DFT results

compound, symmetry, case, experiment, method, result
WSeS, P-3m1, -, "WSeS (P3m1): optical gap = 1.84 eV (film, 1 layer, photoluminescence band centre)", G0W0 with spin-orbit coupling, calculated energy band gap 1.22 eV
hexagonal Hf2Fe3Si, "P6_3/mmc, #194", -, -, DFT (r2SCAN), net magnetic moment μ 0.74 μB per atom
monoclinic dialuminum triselenide, "Cc, #9", -, volume = 24.63 Å³/atom (diffraction), DFT (r2SCAN), V/N 25.4 Å³/atom
tetragonal Pd2SeI2, "I4_1/amd, #141", -, -, DFT (r2SCAN), r2SCAN high-frequency relative permittivity 7.88
monoclinic Be3(PO4)2·2H2O, "C2/c, #15", -, -, hybrid DFT (HSE06), calculated energy band gap 8.02 eV
orthorhombic Mg3MoN4, "Pmn2_1, #31", -, -, DFT (r2SCAN), density 3.65 g/cc; signed distance to the hull of all other phases (positive above) -82 meV/atom; cohesive energy per atom 4.74 eV per atom
Fe2BiO, P21/m, -, -, DFT (r2SCAN), net magnetic moment μ 0.00 μB per atom
monoclinic BaSc2F8, "C2, #5", -, -, hybrid DFT (HSE06), calculated minimum direct energy gap 8.89 eV
tetragonal trinickel phosphide, "I-4, #82", -, "formation enthalpy = -47.83 kcal/mol, or -0.5185 eV/atom (298 K)", DFT (r2SCAN), E_form -0.44 eV per atom
Nb5C2, C2/c, -, -, derived from r2SCAN and from the RPA on formation and cohesion (on r2SCAN's orbitals), discrepancy in energy of formation between the random-phase approximation and the exchange-correlation functional 0.013 eV per atom
Nb5Sb4, I4/m, -, -, DFT (r2SCAN), bulk modulus B 100 GPa
orthorhombic ScAl3N4, "Amm2, #38", -, -, DFT (r2SCAN), shear modulus 88 GPa; Young modulus 229 GPa
half-Heusler LiGaSi, -, (2 1 0) facet, -, DFT (r2SCAN), surface energy γ 1.09 J/m2
monoclinic CaV3O6, "P2_1/c, #14", -, -, r2SCAN+U, density 4.44 g/cc; signed distance to the hull of all other phases (positive above) 5 meV/atom
orthorhombic AlTi2O5, "Cmc2_1, #36", -, -, r2SCAN+U, V/N 11.0 Å³/atom
tetragonal Ba4Nd4Cu4MnTi3O22, "P4mm, #99", -, -, r2SCAN+U, density 6.68 g/cc; signed distance to the hull of all other phases (positive above) 0 meV/atom
Ni3Zn4, P63/m, -, -, "PBEsol+DMFT at 600 K with a fixed double counting, paramagnetic", band gap of the paramagnetic state from DMFT 0.0 eV; correlation-induced mass enhancement calculated with DMFT 1.37; electronic specific heat coefficient γ per formula unit from dynamical mean-field theory 9.6 mJ/(mol K²); largest equal-time local moment along one axis in DMFT 0.92 μ_B; largest long-lived local moment of the paramagnet along a single axis from dynamical mean-field theory 0.10 μ_B
rhombohedral Lu3AlO6, "R-3, #148", (21-34) facet, -, DFT-PBEsol, surface energy γ 1.40 J/m2
CsAsCl4, Pbcm, (100) surface, -, DFT (r2SCAN), surface energy γ 0.05 J/m2
monoclinic dicobalt diphosphate, "P2_1/c, #14", -, -, r2SCAN+U, E_form -2.13 eV per atom
rhombohedral Sr3Co2O6, "R-3c, #167", (10-14) facet, -, DFT (r2SCAN), surface energy γ 1.11 J/m2
tetragonal bismuth copper oxysulfide, "P4/nmm, #129", -, -, DFT (r2SCAN), E_form -0.76 eV per atom
tetragonal Pb3Ti2O7, "I4/mmm, #139", -, -, r2SCAN+rVV10, V/N 13.2 Å³/atom
AgCd2GaS4, Pmn21, -, band gap = 2.15 eV (300 K), hybrid DFT (HSE06), calculated minimum direct energy gap 2.25 eV